Computed values

* Fe2Ni, (10-10) film, about 10 Å thick ({211} on the underlying cubic axes): PW91 density of states within about 0.2 eV of the Fermi level 1.064 states/eV per atom, spin polarisation near the Fermi level -63.29 %, largest spin moment on one atom 2.820 μB
* MnZnS2 (P3m1, no. 156): r²SCAN (remark: not the ground state) magnetic moment 1.25 μB/atom
* Cu2GaAlO4 (P-3m1, no. 164), Hg atom occupying an Al lattice site, substitution level 1/4: GGA-PBEsol computed widest gap near the Fermi level 0.840 eV, computed gap between filled and empty levels 0.000 eV [measured: undoped CuAl0.5Ga0.5O2 (alloy, R-3m): band gap 2.84 eV (optical absorption)]
* Si2GeN4 (P21/m, no. 11), (0 1 0) surface plane, 7.4 Å thick film: DFT-LDA electron affinity 5.03 eV
* TaW (Cmmm, no. 65), (0 1 0) surface plane, 4.6 Å thick film: WC (remark: doubtful: it includes the strain energy of another functional's geometry) surface energy 2.98 J/m2
* Co (Fm-3m, no. 225), (1 1 0) surface plane, 3.7 Å thick film: GGA-PBE mean distance to the nearest neighbour 2.323 Å, distance between the film's outermost nuclei 2.267 Å, shortest distance between two atoms 2.267 Å
* TaWMo (I4mm, no. 107): GGA-PBEsol density of states within about 0.4 eV of the Fermi level 0.428 states/eV per atom
* GeSiO4 (P21), (100) surface, 4.4 Å film: PET-MAD-S 1.6 (machine-learned potential) surface energy 0.56 J/m2
* LiCaSb (P4/nmm, no. 129), neutral Li-site vacancy, biaxial ε∥ = +1%, (001) plane in the ordered lattice's basis, cell size 24 atoms, μi at pure-element values: MACE-MPA-0 (machine-learned potential) formation energy 1.31 eV
* TaMoC2 (Imm2, no. 44), (1 0 0) surface plane, 4.4 Å thick film: GGA-PBEsol computed band gap 0.00 eV
* GeZrO4 (Cmmm), (100) surface, 6.6 Å film: GGA-PBEsol electron affinity 6.32 eV
* ordered AlP0.5As0.5 (Cm, no. 8), Sn atom occupying an As lattice site (site 3 of 3), with 8.33% tin: DFT-LDA (remark: doubtful) net spin moment of the cell 0.500 μB, largest spin moment on one atom 0.143 μB
* InGa3Te2Se2 (P3m1, no. 156): DFT-LDA (remark: doubtful: it includes the strain energy of another functional's geometry) formation energy -0.39 eV/atom
* Cu3Se2 (P-421m), Cl substituting for Se, 25% Cl: GGA-PBEsol lattice constant a 6.347 Å, lattice constant c 4.232 Å, mean distance from the doped site to its 6 nearest neighbours 2.553 Å, change in volume per atom 0.954 %
* TiPtSe2Te2 (Cm, no. 8), 2D sheet, 1 ML: r2SCAN+D3(BJ) mean distance to the nearest neighbour 2.544 Å, height between the outermost atoms 3.334 Å, lattice constant a 3.731 Å, lattice constant b 6.250 Å
* Fe (Fm-3m, no. 225), (1 1 1) surface plane, 5.9 Å thick film: WC (remark: doubtful) work function 5.30 eV [measured: Fe (Im-3m): work function 4.81 eV ((111) face)]
* Ga2GeSiO7 (Cm, no. 8): rSCAN (remark: doubtful: it includes the strain energy of another functional's geometry) formation energy -2.26 eV/atom
* ZrPtS2Se2 (P3m1, no. 156), Ta atom occupying a Zr lattice site, substitution level 1/4: rev-vdW-DF2 lattice constant a 3.637 Å, lattice constant c 11.23 Å, mean distance from the doped site to its 6 nearest neighbours 2.554 Å, change in volume per atom -1.569 %
* CuAuSn (I4/mmm), neutral Au vacancy, 30-atom cell: GGA-PBEsol density of states within about 0.4 eV of the Fermi level 0.320 states/eV per atom
* Ta3MoSe8 (Cm, no. 8), P atom occupying a Se lattice site (site 7 of 8), with 6.25% phosphorus: optB88-vdW (remark: doubtful: the cells may differ in a second way, such as a distortion that only some of them made, so their differences needn't come from the stated change) density of states within about 0.4 eV of the Fermi level 0.558 states/eV per atom
* HgReO3 (Pm-3m, no. 221), In atom occupying a Re lattice site, substitution level 1/8: GGA-PBEsol (remark: doubtful: it includes the strain energy of another functional's geometry) substitution energy 0.23 eV
* CdSe (P63/mmc, no. 194): GGA-PBEsol volume 23.2 Å³/atom [measured: CdSe (P63mc): volume 28.05 Å³/atom (diffraction)]
* Y2O3 (R-3c, no. 167), (0001) surface plane, 10.1 Å thick film: HSE06@PBE ionization potential 4.77 eV
* GaAlNP (Pmm2), neutral P-on-N antisite, 32-atom cell: GGA-PBEsol (remark: doubtful) density of states within about 0.4 eV of the Fermi level 0.035 states/eV per atom